Simulation summary

- SnGeSiN4 (Pm): r2SCAN+D3(BJ) calculated widest band gap in the vicinity of the Fermi level 2.174 eV, calculated HOMO-LUMO gap 2.174 eV
- Cd4Hg2SSe5 (P3m1), Se-site Te (site 5 of 5), 1-in-15 replacement: HSEsol calculated widest band gap in the vicinity of the Fermi level 0.634 eV, calculated HOMO-LUMO gap 0.634 eV
- GaAl4P3As2 (Cm), neutral As-on-P antisite (next to 4 Al), 30-atom cell: PBE calculated widest band gap in the vicinity of the Fermi level 1.455 eV, calculated HOMO-LUMO gap 1.455 eV
- tetragonal HfO2, (001) biaxial strain, ε∥ = +1%: LDA calculated widest band gap in the vicinity of the Fermi level 3.900 eV, calculated HOMO-LUMO gap 3.900 eV [observed: unstrained HfO2 (monoclinic, P21/c): band gap = 5.7 eV]
- sodalite-type MgO, neutral interstitial Mg, 24-atom host supercell: HSE06@PBE (remark: doubtful) calculated widest band gap in the vicinity of the Fermi level 2.629 eV [observed: undoped MgO (magnesia, Fm-3m): band gap = 7.8 eV]
- Na6Sn2S7 (C2/c), Sn-site Al, 1-in-4 replacement: PBE calculated widest band gap in the vicinity of the Fermi level 1.921 eV, calculated HOMO-LUMO gap 0.212 eV
- MgZn4O5 (R3m), Zn-site In (site 3 of 4), 1-in-12 replacement: PBEsol calculated widest band gap in the vicinity of the Fermi level 0.466 eV, calculated HOMO-LUMO gap 0.000 eV [observed: Mg0.2Zn0.8O (wurtzite, P63mc): band gap = 3.58 eV (film, 300 K, UV-Vis transmittance and reflectance)]
- Ga3YN4 (P-43m): PBE0@PBE calculated widest band gap in the vicinity of the Fermi level 3.231 eV, calculated HOMO-LUMO gap 3.231 eV